Zr2TiN3 (space group C2/m), C2/m order with 50% unlike pairs / PET-OMat-S (machine-learned potential) / V/N 11.4 Å³/atom
Co5Pd (space group P-3m1), -2.4% uniaxial strain along [1-100] / DFT (PBEsol) / electronic DOS in a window of about ±0.4 eV centered on the Fermi energy 0.964 states/eV per atom / spin polarization around the Fermi energy -50.55 % / largest atomic spin magnetic moment 1.796 μB / strain-induced change in total energy 6.170 meV per atom / uniaxial tensile stress (negative in compression) -7.433 GPa
spinel CdAl₂O₄, uniaxial [001] strain of +1.6%, laterally clamped / DFT (PBEsol) / strain-induced change in total energy 1.774 meV per atom / uniaxial tensile stress (negative in compression) 3.753 GPa
monoclinic W₃GeSi₅ (space group Cm, monoclinic) / DFT (PBE) / min. Si–1NN distance 2.599 Å / maximum distance from Si to its first-shell neighbors 2.692 Å
monoclinic ScAlO₃ (space group C2/m, monoclinic), under uniaxial strain of -2.25% in the [100] direction / DFT (PBEsol) / V/N 11.1 Å³/atom; vs observed: unstrained ScAlO3 (Pnma): volume 9.30 Å³/atom (283 K, diffraction)
trigonal MoSSe (space group P3m1, trigonal), biaxial ε∥ = +1.5%, (0001) plane / PBE+D3(BJ) / conduction-band effective mass 0.59 mₑ
rock-salt AlN, under uniaxial strain of -1% in the [111] direction / GW (G0W0@PBE) / computed min. direct gap 7.066 eV; vs observed: AlN (F-43m): smallest direct gap 5.93 eV (film, spectroscopic ellipsometry)
trigonal CuIn₂ (space group P3̄m1, trigonal) / DFT (PBEsol) / a-axis lattice constant 3.321 Å / c 6.302 Å / crystallographic density Dx 8.088 g cm⁻³ / ⟨dNN⟩ 2.691 Å
zinc-blende TaC / DFT (r2SCAN) / electronic DOS in a window of about ±0.2 eV centered on the Fermi energy 0.321 states/eV per atom / mean Fermi velocity ⟨vF⟩ 7.570 10⁵ m/s / Hill shear modulus 90.65 GPa / Young's modulus E in the Hill approximation 241.2 GPa / energy difference ΔE vs. the rock salt (B1) structure 486.2 meV per atom; vs observed: TaC (Fm-3m): shear modulus 221 GPa, Young's modulus 560 GPa
tetragonal ordered Ga₀.₂₅Al₀.₇₅S (space group I4̄2m, tetragonal) / MACE-MPA-0 (machine-learned potential) / formation energy from the elements -0.42 eV/atom
orthorhombic ordered ZnS₀.₂Se₀.₄Te₀.₄ (space group Imm2, orthorhombic), under uniaxial strain of -1.6% in the [100] direction / Stillinger-Weber (force field) / strain-induced change in total energy 2.107 meV per atom / uniaxial tensile stress (negative in compression) -1.724 GPa
ZrWC (space group P3m1) / DFT (PBEsol) / V/N 14.1 Å³/atom
tetragonal SrRuO₃ (space group I4/mcm, tetragonal) / DFT (PBE) / electronic DOS in a window of about ±0.2 eV centered on the Fermi energy 0.443 states/eV per atom / spin polarization around the Fermi energy -34.43 % / largest atomic spin magnetic moment 1.007 μB; vs observed: SrRuO3 (Pnma): ordered moment 1.4 μB (for Ru, neutron powder diffraction)
tetragonal LuNbO₄ (space group P4̄m2, tetragonal) / DFT (PBE) / V/N 11.5 Å³/atom
rock-salt ZnO (space group Fm-3m), +1% biaxial strain in the (001) plane / PET-MAD-S 1.6+D3(BJ) (machine-learned potential) / V/N 9.7 Å³/atom; vs observed: unstrained ZnO (P63mc): volume 11.90 Å³/atom (293 K, diffraction)
orthorhombic BC₂N (space group Pmm2, orthorhombic) / GW (G0W0@PBE) / computed min. direct gap 3.328 eV
hexagonal SnO (space group P6₃mc, hexagonal) / r²SCAN+rVV10 / crystallographic density Dx 5.675 g cm⁻³ / ⟨dNN⟩ 2.173 Å / a-axis lattice constant 4.112 Å / c 5.383 Å / minimum nearest-neighbour distance for Sn 2.173 Å; vs observed: SnO (tetragonal, P4/nmm): density 6.446 g/cm³
VCo2 (space group P-3m1), on the lattice of VCr2 / DFT (PBE) / density of states at the Fermi level 1.401 states/eV per atom / mean Fermi velocity ⟨vF⟩ 2.044 10⁵ m/s / spin polarization around the Fermi energy -25.19 % / largest atomic spin magnetic moment 1.090 μB
orthorhombic MnNbO₄ (space group Cmmm, orthorhombic), at p = 15 GPa / DFT (PBEsol) / electronic DOS in a window of about ±0.2 eV centered on the Fermi energy 0.447 states/eV per atom / spin polarization around the Fermi energy -65.58 % / largest atomic spin magnetic moment 2.417 μB
LiTiO2 (space group P4/mmm) / DFT (PBEsol) / elastic constant C13 81.14 GPa / elastic constant C33 608.9 GPa / elastic constant C44 139.5 GPa / Poisson's ratio νH in the Hill approximation 0.237 / longitudinal sound speed in the polycrystalline material 9.562 km s⁻¹ / transverse wave speed cT in a polycrystalline solid 5.613 km s⁻¹
orthorhombic ordered W₀.₅Mo₀.₅Pt (space group Pmm2, orthorhombic) / PBEsol+SOC / electronic DOS in a window of about ±0.2 eV centered on the Fermi energy 0.709 states/eV per atom / mean Fermi velocity ⟨vF⟩ 3.522 10⁵ m/s
tetragonal Si₂CGe (space group P4̄m2, tetragonal), biaxial ε∥ = +2%, (001) plane / DFT (r2SCAN) / V/N 15.5 Å³/atom
trigonal Ge₂Au₂Te₅ (space group P3̄m1, trigonal) / rev-vdW-DF2 / V/N 25.7 Å³/atom
LaAlO3 (space group P3m1) / rSCAN / harmonic average of the effective mass of holes over crystal directions 1.171 mₑ
Ga5PAsSb3 (space group R3m) / DFT (PBEsol) / formation energy from the elements -0.16 eV/atom
Hf3TiS8 (space group P-4m2) / AM05 / harmonic average of the effective mass of holes over crystal directions 0.277 mₑ
cubic ZrC / DFT (PBE) (remark: without LO-TO splitting) / highest-frequency Γ mode without LO–TO splitting 417 cm⁻¹; vs observed: zone-centre TO phonon 13 THz (zone-centre optical mode, TO and LO not distinguished)
trigonal LiNbO₂ (space group P3̄m1, trigonal) / SevenNet-l3i5 (machine-learned potential) / formation energy from the elements -1.88 eV/atom
orthorhombic ZrNbN₂ (space group Pmm2, orthorhombic) / DFT (PBE) (remark: doubtful: it includes the strain energy of another functional's geometry) / formation energy from the elements -1.23 eV/atom
orthorhombic ordered W₀.₅Mo₀.₅ (space group Ama2, orthorhombic), under uniaxial strain of +2.4% in the [010] direction / DFT (r2SCAN) / maximum distance from W to its first-shell neighbors 3.146 Å / mean transverse strain ε_trans -0.802 %
cubic BaFCl (space group F4̄3m, cubic), at p = 2 GPa / DFT-LDA / V/N 24.5 Å³/atom; vs observed: BaFCl (P4/nmm) at ambient pressure: volume 23.25 Å³/atom (diffraction)
tetragonal Ag₂InN₂I (space group I4̄m2, tetragonal), biaxial ε∥ = +0.5%, (001) plane / vdW-DF-C09 / V/N 17.7 Å³/atom